Calculated properties

Q: What does DFT (LDA) give for the point defect Sb_{Te} (site 2 of 2) in MoW3Se6Te2 [No. 156] (1/8 substitution) (remark: doubtful)?
A: The total magnetic moment per cell is 0.006 μ_B and the largest on-site spin moment is 0.001 μ_B.

Task: estimate the DFT-PBE result for a (10-10) slab of Cu2Al3 intermetallic [No. 164] (slab thickness = 14.4 Å).
Answer: work function Φ 4.6 eV

Task: estimate the DFT (LDA) result for a (11-20) slab of zincite (ZnO) (slab thickness = 4.9 Å).
Answer: EA 4.9 eV
As measured, it has an electron affinity of 4.38 eV ((11-20) face).

Q: What does PET-OMat-S (machine-learned potential) give for Al3Cu intermetallic [No. 221]?
A: The ΔE_mix vs. Fm-3m Cu and Fm-3m Al is -26.99 meV atom⁻¹.

Task: estimate the DFT-PBE result for the titanium vanadium oxide Ti3VO8 [No. 8].
Answer: Voigt–Reuss–Hill shear modulus 57.77 GPa, Young's modulus (Voigt–Reuss–Hill average) 155.7 GPa, largest on-site spin moment 0.677 μ_B, VO2–TiO2 mixing energy (C2/m endmembers as reference) 27.09 meV atom⁻¹, Poisson's ratio (Voigt–Reuss–Hill average) 0.348 and isotropic aggregate VP 8.160 km/s

Task: estimate the DFT-PBE result for the point defect V_{Ge}^{0} (10-fold site) in niobium germanide Nb5Ge3 [No. 69] (32 atoms per supercell).
Answer: electronic DOS in a window of about ±0.4 eV centered on the Fermi energy 0.479 states/eV per atom

Q: What does DFT-PBEsol give for the potassium nickel selenide KNi2Se2 [No. 139]?
A: The electronic DOS in a window of about ±0.4 eV centered on the Fermi energy is 1.089 states/eV per atom.

Q: What does DFT (LDA) give for a (100) slab of calcium nickel silicide CaNi2Si2 [No. 139] (slab thickness = 8.0 Å)?
A: The work function Φ is 4.2 eV.

Task: estimate the DFT (LDA) result for a 2D form of bismuth indium selenide BiInSe3 [No. 12] (thickness 1 layer).
Answer: IP 5.7 eV

Task: estimate the DFT-PBE result for a (11-20) slab of AlBN2 [No. 160] (slab thickness = 8.6 Å).
Answer: IP 5.0 eV

Task: estimate the PBE+D3 result for a (100) slab of BiNa2SbO4 [No. 5] (slab thickness = 14.7 Å).
Answer: EA 4.0 eV

Q: What does DFT-PBEsol give for LiNbO3-type TaLiO3?
A: The volume per atom is 11 Å3/atom.
Experiment gives TaLiO3 (R3c) a volume of 10.56 Å³/atom (diffraction).